Calculations on alpha-tin(II) sulfide with PBE+D3 (remark: of the electrons alone, at long wavelengths) yield a refractive index of 4.10 and a birefringence of 0.341. In the lab, SnS (Pnma) shows a refractive index of 3.6 (single crystal, doped, infrared reflectivity).

Calculations on Zn2Te3O8 in C2/c with PBE+D3 (remark: of the electrons alone, at long wavelengths) yield a refractive index of 2.12 and a birefringence of 0.286.

With r2SCAN+D3, we obtain for CaSi2B2O8 in Pnma (remark: of the electrons alone, at long wavelengths) a refractive index of 1.65 and a birefringence of 0.00442. Experiment gives CaSi2B2O8 (Pnma) a refractive index of 1.633 (danburite, at 589 nm) and a size of the birefringence of 0.006 (danburite, single crystal, at 589 nm, approximate, yellow natural gem).

Calculations on cubic BAs in F-43m with r2SCAN+D3 (remark: of the electrons alone, at long wavelengths) yield a refractive index of 3.04 and a birefringence of 0.000. Experimentally, it has a refractive index of 3.04 (zincblende, at 908 nm).

Calculations on carbon (C) in Fd-3m, No. 227 with PBE0 (remark: of the electrons alone, at long wavelengths) yield a refractive index of 2.35 and a birefringence of 0.000. In experiments on C (Fd-3m), the refractive index is 2.42 (diamond, visible light). In experiments on C (graphite, P63/mmc), the size of the birefringence is 0.5 (single crystal).

With PBE0, we obtain for α-potassium nitrate (remark: of the electrons alone, at long wavelengths) a refractive index of 1.41 and a birefringence of 0.149. As measured, it has a refractive index of 1.335 (at 589 nm, lower of two listed indices) and a size of the birefringence of 0.172 (niter, single crystal, at 589 nm).

Calculations on cubic barium tin oxide with r2SCANh (remark: of the electrons alone, at long wavelengths) yield a refractive index of 2.02 and a birefringence of 0.000. Measurements on it find a refractive index of 1.94 (single crystal, at 1000 nm, melt-grown).

Calculations on wurtzite cadmium sulphide in P6_3mc, No. 186 with r2SCAN+rVV10 (remark: of the electrons alone, at long wavelengths) yield a refractive index of 2.33 and a birefringence of 0.0169. Measurements on it find a refractive index of 2.5 (visible spectrum) and a size of the birefringence of 0.014 (single crystal, at 550 nm).

With HSE06 hybrid DFT, we obtain for rock-salt lithium chloride (with r2SCAN cell and atomic positions) (remark: on the structure from r²SCAN, of the electrons alone, at long wavelengths) a refractive index of 1.68 and a birefringence of 0.000. Measurements on it find a refractive index of 1.662 (at 589 nm, 298 K).

Calculations on chalcopyrite zinc tin phosphide in I-42d, No. 122 with HSEsol (remark: of the electrons alone, at long wavelengths) yield a refractive index of 3.12 and a birefringence of 0.00980.

Calculations on spinel Mn ferrite in Fd-3m, No. 227 with HSEsol (remark: of the electrons alone, at long wavelengths) yield a refractive index of 2.35 and a birefringence of 0.000. Experimentally, it has a refractive index of 2.3 (jacobsite, at 589 nm).

With r2SCAN meta-GGA, we obtain for YAG (yttrium aluminum garnet) in Ia-3d, No. 230 (remark: of the electrons alone, at long wavelengths) a refractive index of 1.84 and a birefringence of 0.000. As measured, it has a refractive index of 1.833 (mean index).

Calculations on lead monoxide (PbO) in P4/nmm, No. 129 with HSE06+D3 (remark: of the electrons alone, at long wavelengths) yield a refractive index of 2.43 and a birefringence of 0.110. Experiment gives it a refractive index of 2.61 (litharge) and a size of the birefringence of 0.13 (litharge, at 671 nm, ordinary minus extraordinary index, Li light).

With revPBE+D3, we obtain for BaGa2Ge2O8 in P21/c (remark: of the electrons alone, at long wavelengths) a refractive index of 1.76 and a birefringence of 0.0320.

With r2SCAN+U with independent particles and r2SCAN+U's gap, at 589 nm, we obtain for spinel CoCr2O4 in Fd-3m (on the r2SCAN+U structure) a refractive index of 2.43 and a birefringence of 0.000.

Calculations on cristobalite-type BPO4 in I-4 with HSE06+D3 (remark: of the electrons alone, at long wavelengths) yield a refractive index of 1.58 and a birefringence of 0.00664. Experimentally, it has a refractive index of 1.597 (high-cristobalite type, at 589 nm, mean index) and a size of the birefringence of 0.0056 (at 589 nm).

With DFT (PBE), we obtain for LiMgPO4 in Pnma (remark: of the electrons alone, at long wavelengths) a refractive index of 1.64 and a birefringence of 0.0199.

Calculations on tetragonal silver thiogallate with revPBE+D3 (remark: of the electrons alone, at long wavelengths) yield a refractive index of 2.64 and a birefringence of 0.0796. Measurements on it find a refractive index of 2.4 (chalcopyrite) and a size of the birefringence of 0.053 (single crystal, negative uniaxial).

With revPBE, we obtain for yttrium indium oxide (YInO3) in P6_3cm, No. 185 (remark: of the electrons alone, at long wavelengths) a refractive index of 2.11 and a birefringence of 0.0495.

Calculations on B4C in Cm (on the r2SCAN structure) with r2SCAN with independent particles and HSE06's gap, at long wavelengths yield a refractive index of 2.58 and a birefringence of 0.0512. Experiment gives B4C (trigonal, R-3m) a refractive index of 3.231 (at 589 nm).

With r2SCAN meta-GGA, we obtain for cubic iron(II) disulfide (geometry optimized at the r²SCAN-D4 level) (remark: of the electrons alone, at long wavelengths) a refractive index of 3.89 and a birefringence of 0.000. Experiment gives it a refractive index of 2.5 (pyrite type, at 496 nm).

Calculations on BaHo2ZnO5 in Pnma, No. 62 with HSE06 hybrid DFT (remark: of the electrons alone, at long wavelengths) yield a refractive index of 2.00 and a birefringence of 0.0164.

Calculations on antiferroelectric orthorhombic lead hafnate with DFT-LDA (remark: of the electrons alone, at long wavelengths) yield a refractive index of 2.49 and a birefringence of 0.0478.

Calculations on Y3Ga5O12 in Ia-3d with PBE+D3 (remark: of the electrons alone, at long wavelengths) yield a refractive index of 2.04 and a birefringence of 0.000. In the lab, it shows a refractive index of 1.93 (single crystal, at 633 nm).